Calculated properties

Task: estimate the PBE result for hexagonal Co3Fe2Ca (space group P6/mmm, No. 191).
Answer: atomic volume 14.3 Å³ per atom

Q: What does PBE give for LiMn3FeF10 (space group C2)?
A: The atomic volume is 12.5 Å³ per atom.

Q: What does r2SCAN give for CaO (space group I-43m)?
A: The atomic volume is 22.3 Å³ per atom.
Measurements on CaO (Fm-3m) find a volume of 13.94 Å³/atom (298 K, diffraction).

Task: estimate the PBE result for TiW4C5 (space group R-3m).
Answer: atomic volume 10.3 Å³ per atom